Within HSE06, USrBa2O6 (R-3, #148) is found to have a calculated bandgap energy of 4.21 eV. Within HSE06, NaCeTeSe (R3m) is found to have a calculated bandgap energy of 2.28 eV. Ru2PaBa3O9 (P-3m1, #164) was studied in r2SCAN, where its calculated bandgap energy equals 0.00 eV. BiNaRbCs (P6_3mc, #186) was studied in HSE06, where its calculated bandgap energy equals 0.47 eV. Within r2SCAN, ReTbB4 (Pbam, #55) (remark: 4f levels left out) is found to have a calculated bandgap energy of 0.00 eV. ZnBe3O4 (I-42m) was studied in GW (G0W0@r2SCAN), where its calculated bandgap energy equals 7.55 eV. PtNi4Ca2As3 (P-4m2, #115) was studied in r2SCAN, where its calculated bandgap energy equals 0.00 eV. Mo6ErSe8 (R-3, #148) was studied in r2SCAN (remark: 4f levels left out), where its calculated bandgap energy equals 0.00 eV. Measurements on Mo6ErSe8 (R-3) find a band gap of 0 eV (a metal, no gap). Within HSE06, CuLaSrSeS2 (Cmcm, #63) is found to have a calculated bandgap energy of 2.25 eV. Y6Ge3TeSe2 (C2/m) was studied in HSE06, where its calculated bandgap energy equals 0.00 eV. aluminum(III) oxide (C2/c, #15) was studied in HSE06, where its calculated bandgap energy equals 6.54 eV. In the lab, Al2O3 (phase not stated) shows a band gap of 8.7 eV (approximate value). Within HSE06, PbHg2ZnF8 (P2/m) is found to have a calculated bandgap energy of 3.61 eV.